- CaTa11N12 in #155: r2SCAN meta-GGA rigidity modulus 229 GPa, modulus of elasticity 555 GPa
- VSb3C8N8H20F24 in P1: r²SCAN+rVV10 K0 19 GPa
- SrCaAl2Si2N6 in P1: HSE06 hybrid DFT calculated electronic band gap 4.6 eV
- Zn(NH3)CO3 in Pna21, gap: HSE06: the Bethe-Salpeter equation (on r²SCAN's bands) BSE-calculated electron–hole binding energy of the lowest-lying spin-singlet exciton 1.418 eV, energy offset ΔE of the lowest optically bright exciton from the lowest singlet state 1198 meV, energy spacing from the lowest singlet exciton (S1) to the first nondark one 780 meV, singlet–triplet energy gap ΔEST 275.8 meV
- ordered Cd0.25Zn0.75Se in #215: HSE06 hybrid DFT calculated lowest direct bandgap 2.04 eV, calculated band gap with SOC 1.90 eV, ρ_calc 5.28 g/cm^3, energy relative to competing phases 13 meV per atom [measured: Cd0.25Zn0.75Se (alloy, F-43m): band gap = 2.46 eV (film, 15 K, photoluminescence)]
- Fe4Al3 in I4/mmm: r2SCAN meta-GGA maximum atomic magnetic moment μ_max 2.63 μB, magnetisation μ0M 0.00 T, absolute DOS spin polarization at EF 0.00 %, energy of the lowest non-ferromagnetic order relative to the ferromagnetic state -11 meV per magnetic atom
- (110)-oriented ordered HgSn0.5Si0.5P2 surface in #82: r²SCAN+rVV10 specific surface energy 0.9 J m-2
- Bi16Mg7ScO48 in Fmmm, (100) surface: r2SCAN meta-GGA specific surface energy 1.1 J m-2
- ordered MgSe0.2S0.8 in #139: DD-RSH-CAM with spin-orbit coupling calculated electronic band gap 4.0 eV
- Sr3AlSb3 in #64: r2SCAN meta-GGA (remark: another defect is cheaper) lowest energy change on exchanging the positions of two dissimilar atoms 3.13 eV
- ordered MgSn0.5Si0.5As2 in #82: r²SCAN+rVV10 atomic volume 25 A^3/atom
- Mg2O(SO4) in #12: r2SCAN meta-GGA ρ_calc 2.64 g/cm^3, energy relative to competing phases 50 meV per atom, atomization energy per atom 4.86 eV per atom
- In12V3WO28 in #44: r2SCAN meta-GGA (remark: the magnetic order is undecided) maximum atomic magnetic moment μ_max 0.47 μB, magnetisation μ0M 0.02 T, energy of the lowest non-ferromagnetic order relative to the ferromagnetic state 0.0 meV per magnetic atom
- (001)-oriented ScZr4N5 surface in #87: RPBE DFT-RPBE adsorption energy Ead of molecularly adsorbed H2O -0.30 eV
- (100)-oriented FeRh4Si2 surface in #62: r2SCAN meta-GGA specific surface energy 2.0 J m-2
- Mg8GaSb7F40 in #1: r2SCAN meta-GGA ρ_calc 4.12 g/cm^3, energy relative to competing phases 49 meV per atom, atomization energy per atom 4.28 eV per atom